Simulation summary

With PBE+U, we obtain for CoIO₄ [Pnma] a lattice constant a of 10.72 Å, a lattice parameter b of 5.942 Å and a lattice parameter c of 5.350 Å. With PBEsol, we obtain for a 2D form of ordered In₀.₅Ga₀.₅Se (uniaxial strain εxx = +3.2%, x ∥ shortest lattice vector) a lattice constant a of 3.985 Å, a lattice parameter b of 19.95 Å, a mean NN distance of 2.521 Å, a thickness between the outermost atoms of 5.246 Å, a smallest first-neighbour distance of gallium of 2.451 Å and a longest Ga–X distance (X = first-shell neighbor) of 2.605 Å. Calculations on AlN [Fm-3m] with r²SCAN yield a lattice constant a of 4.045 Å, a calculated density of 4.114 g/cm3, a mean NN distance of 2.022 Å, a smallest first-neighbour distance of nitrogen of 2.022 Å and a longest N–X distance (X = first-shell neighbor) of 2.022 Å. Experiment gives it a = 4.04 Å (rocksalt). Experiment gives AlN (P63mc) a density of 3.3 g/cm³ (ceramic, 99% purity). With r²SCAN, we obtain for VNb₂Ti₃N₆ [Amm2] a lattice constant a of 5.280 Å, a lattice parameter b of 2.923 Å, a lattice parameter c of 15.17 Å, a calculated density of 6.586 g/cm3 and a mean NN distance of 2.122 Å. With PBEsol, we obtain for SnCu₂Ag [Pmmn] a lattice constant a of 4.417 Å, a lattice parameter b of 5.802 Å, a lattice parameter c of 4.780 Å, a calculated density of 9.587 g/cm3 and a mean NN distance of 2.699 Å. With PBEsol, we obtain for ordered W₀.₅Mo₀.₅O₃ [P4/nmm] (-0.5% biaxial strain parallel to (110)) a lattice constant a of 5.277 Å, a lattice parameter c of 7.938 Å, a calculated density of 5.645 g/cm3, a mean NN distance of 1.803 Å, a smallest first-neighbour distance of tungsten of 1.739 Å and a longest W–X distance (X = first-shell neighbor) of 1.900 Å. Calculations on MgZn7O8 [C2/m] (-0.5% biaxial strain in the (001) plane) with PBEsol yield a lattice constant a of 9.952 Å, a lattice parameter b of 3.004 Å, a lattice parameter c of 10.49 Å, a calculated density of 6.552 g/cm3, a mean NN distance of 2.120 Å and a smallest first-neighbour distance of magnesium of 2.101 Å. With PBE, we obtain for Sn₄Ag₆CdLi₅ [Fmm2] a lattice constant a of 9.501 Å, a lattice parameter b of 12.14 Å, a lattice parameter c of 10.49 Å, a calculated density of 6.968 g/cm3, a mean NN distance of 2.909 Å and a smallest first-neighbour distance of silver of 2.882 Å. Calculations on ordered GeS₀.₅Se₀.₅ [R3̄m] (at a pressure of 2 GPa) with PBE yield a lattice constant a of 3.879 Å, a lattice parameter c of 18.98 Å, a calculated density of 5.161 g/cm3 and a mean NN distance of 2.723 Å. With PBE+D3(BJ), we obtain for PtTe [R-3m] (-1% biaxial strain in the (0001) plane) a lattice constant a of 3.926 Å, a lattice parameter c of 19.93 Å, a calculated density of 12.09 g/cm3, a mean NN distance of 2.597 Å, a smallest first-neighbour distance of tellurium of 2.597 Å and a longest Te–X distance (X = first-shell neighbor) of 2.597 Å. Measurements on unstrained PtTe (ZrCl type, R-3m) find a = 3.963, c = 19.983 Å (monoclinic structure described in idealised rhombohedral symmetry, hexagonal axes). Calculations on ZnNaCO₃F [P6̄m2] (at a pressure of 2 GPa) with r²SCAN yield a lattice constant a of 4.838 Å, a lattice parameter c of 3.778 Å, a calculated density of 3.629 g/cm3, a mean NN distance of 1.618 Å, a smallest first-neighbour distance of oxygen of 1.283 Å and a longest O–X distance (X = first-shell neighbor) of 1.283 Å. With LDA, we obtain for CoB [Pnma] a lattice constant a of 5.038 Å, a lattice parameter b of 3.032 Å, a lattice parameter c of 3.856 Å, a calculated density of 7.865 g/cm3, a mean NN distance of 1.939 Å and a smallest first-neighbour distance of boron of 1.833 Å. Experiment gives CoB (Pnma) a = 5.25, b = 3.042, c = 3.956 Å (powder X-ray diffraction, on the paper's own axes) and a density of 7.25 g/cm³ (291 K). With r²SCAN, we obtain for Mo₂Ta₃Zr₃Si₄ [Amm2] a lattice constant a of 5.126 Å, a lattice parameter b of 8.746 Å, a lattice parameter c of 8.937 Å, a calculated density of 9.291 g/cm3, a mean NN distance of 2.628 Å and a smallest first-neighbour distance of tantalum of 2.619 Å. Calculations on ordered In₀.₄Al₀.₆As [C2] (-1% biaxial strain parallel to (001)) with PBE yield a lattice constant a of 13.04 Å, a lattice parameter b of 5.846 Å, a lattice parameter c of 9.279 Å, a calculated density of 4.488 g/cm3, a mean NN distance of 2.507 Å and a smallest first-neighbour distance of aluminum of 2.468 Å. With PBEsol, we obtain for TaSiC₂ [P6₃mc] (under uniaxial strain of -0.75% in the [11̄00] direction) a lattice constant a of 3.174 Å, a lattice parameter c of 11.06 Å, a calculated density of 7.981 g/cm3, a mean NN distance of 1.950 Å, a smallest first-neighbour distance of tantalum of 2.037 Å and a longest Ta–X distance (X = first-shell neighbor) of 2.155 Å. With PBEsol, we obtain for rock-salt VC [Fm-3m] (at 6 GPa) a lattice constant a of 4.105 Å, a calculated density of 6.046 g/cm3, a mean NN distance of 2.052 Å, a smallest first-neighbour distance of carbon of 2.052 Å, a longest C–X distance (X = first-shell neighbor) of 2.052 Å and a volumetric strain of -1.771 %. Experimentally, VC (B1, Fm-3m) at ambient pressure has a = 4.173 Å. Experimentally, VC (Fm-3m) at ambient pressure has a density of 5.77 g/cm³ (specific gravity). Calculations on SnGe₃Si₂N₈ [Pm] (under uniaxial strain of -1.5% in the [100] direction) with PBE yield a lattice constant a of 7.893 Å, a lattice parameter b of 3.105 Å, a lattice parameter c of 8.142 Å, a calculated density of 4.797 g/cm3, a mean NN distance of 1.811 Å and a smallest first-neighbour distance of nitrogen of 1.750 Å. With PBE, we obtain for BaMnGe [P4/nmm] (-0.8% biaxial strain in the (001) plane) a lattice constant a of 4.294 Å, a lattice parameter c of 9.591 Å, a calculated density of 4.974 g/cm3, a mean NN distance of 2.815 Å, a smallest first-neighbour distance of manganese of 2.549 Å and a longest Mn–X distance (X = first-shell neighbor) of 2.549 Å. As measured, unstrained BaMnGe (P4/nmm) has a = 4.521, c = 7.906 Å (diffraction). Calculations on Ba2Ge3 [Imm2] with PBEsol yield a lattice constant a of 4.086 Å, a lattice parameter b of 9.368 Å, a lattice parameter c of 8.122 Å, a calculated density of 5.262 g/cm3 and a mean NN distance of 2.829 Å. Calculations on PbCaF₄ [R3̄m] (+1% biaxial strain parallel to (0001)) with PBEsol yield a lattice constant a of 4.051 Å, a lattice parameter c of 19.43 Å, a calculated density of 5.832 g/cm3, a mean NN distance of 2.389 Å, a smallest first-neighbour distance of calcium of 2.314 Å and a longest Ca–X distance (X = first-shell neighbor) of 2.440 Å. With PBE, we obtain for TaZrHfN₃ [P3m1] (at a pressure of 5 GPa) a lattice constant a of 3.182 Å, a lattice parameter c of 15.51 Å, a calculated density of 12.03 g/cm3, a mean NN distance of 2.229 Å, a smallest first-neighbour distance of hafnium of 2.227 Å and a longest Hf–X distance (X = first-shell neighbor) of 2.263 Å. With PBE, we obtain for Mo₂NbTa₂C₅ [I4/mmm] (-1% biaxial strain parallel to (001)) a lattice constant a of 3.102 Å, a lattice parameter c of 22.35 Å, a calculated density of 10.92 g/cm3, a mean NN distance of 2.192 Å, a smallest first-neighbour distance of molybdenum of 2.193 Å and a longest Mo–X distance (X = first-shell neighbor) of 2.251 Å. Calculations on BaBPF₁₀ [P6̄2m] (+1.5% biaxial strain parallel to (0001)) with PBE yield a lattice constant a of 10.76 Å, a lattice parameter c of 6.122 Å, a calculated density of 2.994 g/cm3, a mean NN distance of 1.635 Å, a smallest first-neighbour distance of barium of 2.686 Å and a longest Ba–X distance (X = first-shell neighbor) of 3.048 Å. In experiments on unstrained BaBPF10 (P-62m), a = 10.225, c = 6.154 Å (single crystal, 200 K, single-crystal X-ray diffraction). With PBEsol, we obtain for GaAlAs2 [Cm] a lattice constant a of 26.36 Å, a lattice parameter b of 4.027 Å, a lattice parameter c of 6.959 Å, a calculated density of 4.450 g/cm3, a mean NN distance of 2.460 Å and an angle β between the conventional lattice vectors a and c of 94.95 deg. Calculations on Mo₂SSe₂Te [P3m1] (+0.75% biaxial strain parallel to (0001)) with PBE+D3(BJ) yield a lattice constant a of 3.323 Å, a lattice parameter c of 12.75 Å, a calculated density of 6.939 g/cm3, a mean NN distance of 2.526 Å, a smallest first-neighbour distance of sulfur of 2.419 Å and a longest S–X distance (X = first-shell neighbor) of 2.419 Å. Calculations on Ni₇PtGe₂Si₆ [Pm] with PBEsol yield a lattice constant a of 5.224 Å, a lattice parameter b of 3.384 Å, a lattice parameter c of 11.36 Å, a calculated density of 7.604 g/cm3, a mean NN distance of 2.297 Å and an angle β between the conventional lattice vectors a and c of 90.16 deg. With PBE+U, we obtain for V₂PtNa₆F₁₈ [P1] a lattice constant a of 5.200 Å, a lattice parameter b of 9.388 Å and a lattice parameter c of 9.410 Å. Calculations on RuTiSr₂O₆ [P4/mmm] with LDA yield a lattice constant a of 5.481 Å, a lattice parameter c of 3.807 Å, a calculated density of 6.101 g/cm3 and a mean NN distance of 2.073 Å. Calculations on BiSb₃Te₆ [R3m] (-3% biaxial strain parallel to (0001)) with PBE+D3(BJ) yield a lattice constant a of 4.174 Å, a lattice parameter c of 61.65 Å, a calculated density of 7.176 g/cm3, a mean NN distance of 3.023 Å, a smallest first-neighbour distance of bismuth of 3.037 Å and a longest Bi–X distance (X = first-shell neighbor) of 3.212 Å. With PBEsol, we obtain for 6R-CaSi2 [R-3m] a lattice constant a of 3.853 Å, a lattice parameter c of 29.85 Å, a calculated density of 2.499 g/cm3, a mean NN distance of 2.588 Å and a minimum pair distance r_min around Ca sites of 2.977 Å. Experiment gives it a = 3.88, c = 30.4 Å (C12) and a density of 2.5 g/cm³ (298 K). Calculations on Heusler SnCo₂Ti (at a pressure of 4.5 GPa) with PBE yield a lattice constant a of 6.035 Å, a calculated density of 8.594 g/cm3, a mean NN distance of 2.613 Å, a smallest first-neighbour distance of titanium of 2.613 Å, a longest Ti–X distance (X = first-shell neighbor) of 2.613 Å and a volumetric strain of -2.533 %. Measurements on SnCo2Ti (AlCu2Mn type, Fm-3m) at ambient pressure find a density of 8.49 g/cm³ (X-ray density). Measurements on SnCo2Ti (Fm-3m) at ambient pressure find a = 6.077 Å. With r²SCAN, we obtain for Zn₂HgCd₃S₆ [Cm] (under uniaxial strain of -1.2% in the [100] direction) a lattice constant a of 14.82 Å, a lattice parameter b of 4.043 Å, a lattice parameter c of 9.734 Å, a calculated density of 5.094 g/cm3, a mean NN distance of 2.419 Å and a smallest first-neighbour distance of sulfur of 2.333 Å.